crystal & symmetry & case & measured & functional & remark & volume [Å³ per atom] \\
\hline
intermetallic CdPb & No. 187 & - & - & PET-MAD-S 1.6 (machine-learned potential) & - & 27.5 \\
titanium vanadium silicide TiVSi$_{4}$ & No. 38 & - & - & SevenNet-l3i5 (machine-learned potential) & - & 13.8 \\
Ga$_{2}$NP & No. 156 & -0.75% uniaxial strain along [11-20] & - & PET-OMat-S (machine-learned potential) & - & 16.0 \\
β-LiAl & No. 227 & - & - & PBE & - & 16.1 \\
zirconium tungsten molybdenum nitride Zr$_{2}$WMoN$_{4}$ & No. 8 & -1% biaxial strain in the (001) plane & - & PBEsol & - & 10.8 \\
CuFeMnO4 & Imma & - & - & PET-OMat-S (machine-learned potential) & doubtful: it relaxed to a cell whose proportions differ from the given one's by over 8% & 10.9 \\
CuPt & P4/mmm & - & - & EAM (force field) & - & 13.3 \\
Na$_{4}$H$_{3}$F & No. 221 & +0.5% uniaxial strain along [110] & - & PBEsol & - & 13.4 \\
GeSi$_{3}$ & No. 156 & +2.4% biaxial strain in the (0001) plane & - & PW91 & - & 22.1 \\
TiGeSi & No. 3 & at 8 GPa & - & PET-OMat-S (machine-learned potential) & - & 14.3 \\
Rb2Ni3S4 & Fmmm & -0.75% uniaxial strain along [010] & - & vdW-DF-cx & - & 21.0 \\
tantalum tungsten niobium carbide Ta$_{2}$W$_{2}$NbC$_{5}$ & No. 5 & at 8 GPa & - & PBEsol & - & 10.7 \\
chromium oxide CrO & No. 131 & +0.8% biaxial strain in the (001) plane & - & r2SCAN & - & 11.7 \\
HMnO$_{2}$ & No. 14 & +3% uniaxial strain along [100] & unstrained HMnO2 (Pnma): volume = 8.72 Å³/atom (diffraction) & PET-OMat-S (machine-learned potential) & - & 9.1 \\
SnTiS2Se2 & P2/m & - & - & PBE+D3(BJ) & - & 21.9 \\
scheelite-type PbWO$_{4}$ & No. 88 & at 6 GPa & PbWO4 (I41/a) at ambient pressure: volume = 15.04 Å³/atom (290 K, diffraction) & PET-MAD-S 1.6 (machine-learned potential) & - & 14.0 \\
mercury zinc telluride HgZnTe$_{2}$ & No. 115 & - & - & revPBE+D3(BJ) & - & 31.1 \\
molybdenum nitride MoN & No. 194 & +2% biaxial strain in the (0001) plane & unstrained MoN (P63mc): volume = 10.01 Å³/atom (diffraction) & r2SCAN & - & 10.3 \\
Ba$_{2}$PTaO$_{6}$ & No. 123 & - & - & r2SCAN & - & 13.6 \\
HfSn3S8 & I-42m & - & - & PET-OMat-S (machine-learned potential) & - & 22.2 \\
gallium nitride GaN & No. 187 & - & GaN (P63mc): volume = 11.52 Å³/atom (diffraction) & PET-OMAD-S (machine-learned potential) & - & 9.9 \\
Ta3Zr2NbN3 & Cm & +1.5% biaxial strain in the (001) plane & - & r2SCAN & - & 14.4 \\
BaSrHf2O6 & P4/mmm & under biaxial strain of +3% in the (110) plane & - & PET-OMAD-S (machine-learned potential) & - & 14.6 \\
HfSi$_{2}$O$_{6}$ & No. 21 & - & - & PBE & - & 17.0 \\